BaSrCaIn6O12 [P-6, no. 174] by r2SCAN meta-GGA → net magnetization 0.00 μB per atom
YInTe3 [Cmc2_1, no. 36] by r2SCAN+rVV10 → modulus of rigidity 12 GPa, tensile modulus 31 GPa
ScFe48Sn15 [Fmm2, no. 42] by r2SCAN meta-GGA → enthalpy of formation 0.07 eV per atom
ordered W0.25Mo0.75(110) slab [Fm-3m, no. 225] by the study of adsorption in HSE06 (starting from r2SCAN's structures) → DFT-HSE06 adsorption energy of atomic oxygen -1.797 eV
BaAg2SiS4 [I222, no. 23] by QSGW → minimum direct band gap (QSGW) 3.26 eV; vs observed: BaAg2SiS4 (I-42m): smallest direct gap = 2.7 eV (powder, diffuse reflectance)
Hg3O2Cl2 [P2_1/c, no. 14], interstitial hydrogen by a hydrogen-like model (on r2SCAN's band mass) (remark: a hydrogen-like estimate) → DD-RSH-CAM energy separation between the deepest defect level and the nearer of the VBM and CBM 0.02 eV, depth of the hydrogen interstitial donor level below the conduction band edge, from DD-RSH-CAM 0.02 eV
Cs2MgFe(CN)6 [Fm-3m, no. 225] by HSE06 hybrid DFT → calculated electronic band gap 5.82 eV
BaV2O6 [C222, no. 21] by HSE06 hybrid DFT → calculated electronic band gap 4.35 eV
La3Ta2N6 [I4/mmm] by r2SCAN meta-GGA → Wulff shape elongation 1, Wulff shape flatness 1.16, percentage area of the main crystallographic form in the equilibrium habit 33 %, weighted surface energy γ̄ (Wulff shape) 1.324 J/m2, formation energy at a particle size of 5 nm -1.479 eV per atom, equilibrium crystal shape (ECS) sphericity Ψ 0.92
Zn2SnS4(001) slab [I-4, no. 82] by r2SCAN+rVV10 → semilocal EA 4.20 eV, ionization potential (semilocal DFT) 6.13 eV
In4Sn3O12 [P-1, no. 2] by r2SCAN for the defects, against the other code's G0W0 band edges → p-type pinning level above the G0W0 valence band edge 2.59 eV, n-type pinning energy below the G0W0 conduction band minimum -0.77 eV
Zr2TiN2 [C2/m, no. 12], interstitial oxygen by r2SCAN meta-GGA → binding energy (BE) of one additional O atom 4.39 eV, relaxation volume of one O interstitial 1.9 Å³, change in total magnetization of the cell upon insertion of one O atom 0.00 μB
Ni6InAs [P4/mmm] by r2SCAN meta-GGA → modulus of rigidity 74 GPa, tensile modulus 197 GPa
Ga32Al15O69(BO3) [P3] by r2SCAN meta-GGA → volume per atom 9.2 Å^3/atom
CuHg2AlTe4 [I-42m, no. 121] by HSE06 hybrid DFT → calculated lowest direct bandgap 0.98 eV, calculated energy gap including spin-orbit interaction 0.71 eV
Sr2IrSi(100) slab [Pnma, no. 62] by the study of adsorption in HSE06 (starting from r2SCAN's structures) → DFT-HSE06 adsorption energy of atomic hydrogen -0.68 eV, energy of adsorption of CO from the Heyd–Scuseria–Ernzerhof (HSE06) functional -2.353 eV, HSE06-calculated ΔE_H* − ΔE_CO* 1.67 eV